compound	symmetry	case	method	heat of formation [eV per atom]	experiment
Rb2CuRhCl6	P-3m1	-	r2SCAN+rVV10	-1.45	-
AgMg2InTe4	I-4	-	r2SCAN	-0.71	-
ErMgGa	P-62m	-	r2SCAN	-0.56	-
YAuSi	P63/mmc	-	r2SCAN	-0.92	-
AcNiAl	P-62m	-	r2SCAN	-0.38	-
K3CuO	Pm-3m	-	r2SCAN+rVV10	-0.46	-
NaAlSi	P6_3/mmc	-	PBE	0.00	-
indium oxide chloride	Pmmn	-	vdW-DF-cx	-1.50	-
NdNiSn2	Cmcm	-	r2SCAN	-0.64	-
Nb8P8HS8	Cmmm	no spin	r2SCAN	-0.80	-
K8Nb2O9	P-1	-	r2SCAN	-2.20	-
orthorhombic platinum monosilicide	Pnma	-	r2SCAN	-0.69	formation enthalpy -120 kJ/mol (298.15 K)
AcNiGe	P4/nmm	-	r2SCAN+rVV10	-0.62	-
trilithium nitride	P6_3/m	-	r2SCAN	-0.41	Li3N (P6/mmm): formation enthalpy -165 kJ/mol, or -0.428 eV/atom (298 K)
Ba2Y2Pd3Pt	Pmm2	-	r2SCAN	-0.81	-
RbCaBi2O6	Pmc2_1	-	r2SCAN	-1.61	-